Computed values

compound  space group  theory  remark  result  experimental value
CuS$_{2}$Cl  C222$_{1}$, No. 20  vdW-DF3-opt2  -  hole mass (harmonic mean over directions) 1.154 m_e; highest zone-centre vibration of the computed cell 624.1 cm⁻¹  -
Y4Hf3ZrP4  C2/m  PET-OMat-S (machine-learned potential)  -  bulk modulus 102 GPa  -
ZrSiO$_{4}$  I$\bar{4}$m2, No. 119  PBEsol  -  elastic Debye temperature 361.2 K  ZrSiO4 (zircon, I41/amd): Debye temperature = 725 K (derived from elastic constants)
Bi$_{2}$BaTe$_{4}$  R$\bar{3}$m, No. 166  r2SCAN+rVV10  -  electron effective mass 0.17 electron masses  -
AgCu$_{2}$K$_{3}$C$_{6}$  C2/m, No. 12  r2SCAN  -  electron effective mass 0.53 electron masses  -
Zn$_{3}$V  Fmmm, No. 69  PBEsol+DMFT  -  largest lasting moment of a d shell in the paramagnet 2.703 μB; largest instantaneous moment of a d shell 3.167 μB  -
C49 TiSi$_{2}$  -  HISS  -  volume 13.8 Å³ per atom  TiSi2 (Fddd): volume = 14.14 Å³/atom (diffraction)
β-SrBr$_{2}$  -  HSE06  without LO-TO splitting  highest zone-center phonon 110 cm⁻¹  -
MgRuGa  Pmmm  HSE06  -  bulk modulus 110 GPa  -
Au$_{6}$Pd$_{2}$ScHf$_{3}$  I4mm, No. 107  r2SCAN  -  density of states within about 0.4 eV of the Fermi level 0.321 states/eV per atom; highest zone-centre vibration of the computed cell 235.4 cm⁻¹; energy of mixing from Sc2PdAu3 and Hf2PdAu3 in the P4mm structure -0.529 meV/atom  -
AlGa$_{3}$NAs$_{3}$  Pmm2, No. 25  GFN1-xTB (tight binding)  without LO-TO splitting  highest zone-center phonon 378 cm⁻¹  -
CdZnRbBO$_{3}$Cl$_{2}$  R3, No. 146  PBEsol  -  bulk modulus 28 GPa  -
AuPtCaSr  F$\bar{4}$3m, No. 216  r2SCAN  -  volume 24.1 Å³ per atom  -
Ti6GaSb  Pm-3  HSE06  doubtful: it includes the strain energy of another functional's geometry  formation energy -0.33 eV per atom  -
Cu3Ir4Ga2  P-3m1  MACE-MPA-0 (machine-learned potential)  -  shear modulus (Hill average) 62.09 GPa; Young's modulus (Hill average) 170.2 GPa; elastic constant C11 347.5 GPa; elastic constant C12 183.4 GPa; elastic constant C13 145.2 GPa; elastic constant C33 336.8 GPa  -
AgPt  P$\bar{6}$m2, No. 187  RPA@r2SCAN  -  formation energy -0.06 eV per atom  -